Simulation summary

NbV2C (Cmcm); r²SCAN; volume 11.8 Å³/atom
scandium zinc indium oxide ScZn₃InO₆ (R3m); GGA-PBEsol; volume 12.3 Å³/atom
RbScMgBr6 (P312); DFT-LDA; theoretical smallest direct gap 3.180 eV
MgHgO2 (R-3m); WC; hole mass (harmonic mean over directions) 1.305 m_e; elastic constant C11 139.6 GPa; elastic constant C12 47.70 GPa; elastic constant C13 57.03 GPa; elastic constant C33 395.5 GPa
MnAu₂Ga intermetallic (Fm3̄m); r²SCAN (remark: without LO-TO splitting); top optical phonon 165 cm-1
CrPd₄ intermetallic (I4/m); r²SCAN (remark: not the ground state); volume 14.8 Å³/atom
indium bismuth tantalum oxide InBiTa₂O₈ (P1̄), -0.8% isotropic strain within the (001) plane; HSE; theoretical smallest direct gap 4.525 eV; energy relative to the unstrained cell 1.311 meV/atom; mean in-plane stress, positive in tension -2.091 GPa
SiO₂ (C2), -0.8% isotropic strain within the (010) plane; SevenNet-0+D3(BJ) (machine-learned potential); volume 14.8 Å³/atom; vs experiment: unstrained SiO2 (P3121): volume 12.62 Å³/atom (diffraction)
chalcopyrite InAuTe₂; HSEsol; theoretical band gap 0.00 eV
Al2TeSe4 (I4/m), at 1 GPa; PET-OMat-S (machine-learned potential); volume 26.8 Å³/atom
indium aluminum telluride InAlTe₂ (I4/mcm); GGA-PBEsol; theoretical band gap 0.00 eV
molybdenum titanium selenide MoTiSe₄ (P6̄m2); r²SCAN (remark: doubtful: it includes the strain energy of another functional's geometry); energy of formation -0.94 eV/atom
LaPt₃ intermetallic (Pm3̄m); rSCAN; volume 18.8 Å³/atom; vs experiment: volume 16.91 Å³/atom (diffraction)
K2NiF4-type Ca₂SiO₄ (I4/mmm), +2% isotropic strain within the (100) plane; optB86b-vdW (remark: without LO-TO splitting); top optical phonon 779 cm-1
magnesium cadmium zinc telluride MgCdZnTe₃ (Cm); HSE; theoretical smallest direct gap 2.209 eV; hole mass (harmonic mean over directions) 0.296 m_e
Ag₈InSn₃ intermetallic (Imm2); r²SCAN; density 9.451 g/cm³; mean distance to the nearest neighbour 2.940 Å; lattice constant a 9.041 Å; lattice constant b 10.01 Å; lattice constant c 5.180 Å; mean distance from In to its 12 nearest neighbours 3.033 Å
lutetium scandium indium sulfide LuScIn₄S₈ (C2/m); GGA-PBEsol; longitudinal speed of sound in a polycrystal 4.119 km/s; transverse speed of sound in a polycrystal 1.740 km/s; elastic Debye temperature 204.8 K
MoAu₆Zn intermetallic (P4/mmm); GGA-PBEsol; bulk modulus 154 GPa
Ge₅S₃Se₂ (R3̄m); r²SCAN (remark: without LO-TO splitting); top optical phonon 248 cm-1
Mn₂CuAs₂O₈ (P1̄), at the lattice parameters of CuZn₂As₂O₈; rev-vdW-DF2+U; net moment 0.85 μB/atom
KCaBN2 (I-4m2); HSE; theoretical smallest direct gap 2.518 eV
Mn2GaSi (P4/mmm); PET-OMat-S (machine-learned potential); energy of formation -0.24 eV/atom
zirconium titanium palladium silicide ZrTi₂Pd₃Si₃ (P3m1); HSE; energy of formation -0.82 eV/atom
MnCaBr₅Cl (P1); r²SCAN+rVV10; highest zone-centre vibration of the computed cell 314.5 cm⁻¹; largest spin moment on one atom 3.180 μB; energy of mixing from CaMnCl6 and CaMnBr6 in the C2 structure -3.834 meV/atom
Al₃In₂As₂Sb₃ (Imm2), at the lattice parameters of In₂Ga₃As₂Sb₃; DFT-LDA; theoretical band gap 0.41 eV
Zn₂Rb₂OSe₂ (C2/m), uniaxial strain ε = -2% along [100]; r²SCAN; energy relative to the unstrained cell 2.766 meV/atom; uniaxial stress, positive in tension -1.855 GPa
Zr2NbIr2 (Immm); PET-OMat-S (machine-learned potential); bulk modulus 176 GPa
platinum telluride PtTe₂ (P3̄m1); rMS-RPBEl; theoretical band gap 0.00 eV; vs experiment: PtTe2 (1T monolayer, P-3m1): band gap 0.51 eV (monolayer, film, scanning tunneling spectroscopy)
Zn₃S₂Te (P3m1), -0.5% isotropic strain within the (0001) plane; PET-MAD-S 1.6 (machine-learned potential); volume 22.3 Å³/atom
hafnium tin nitride Hf₂SnN (P6₃/mmc), at the lattice parameters of Ti₂SnN; GGA-PBEsol; density of states within about 0.2 eV of the Fermi level 0.339 states/eV per atom
ZrFeRhGa (F-43m); BLYP; elastic constant C44 67.14 GPa; Poisson's ratio (Hill average) 0.312; longitudinal speed of sound in a polycrystal 5.385 km/s; transverse speed of sound in a polycrystal 2.817 km/s; elastic Debye temperature 375.9 K
CaY₃Pt₄Cd₂ intermetallic (C2); DFT-LDA (remark: doubtful: it includes the strain energy of another functional's geometry); energy of formation -0.94 eV/atom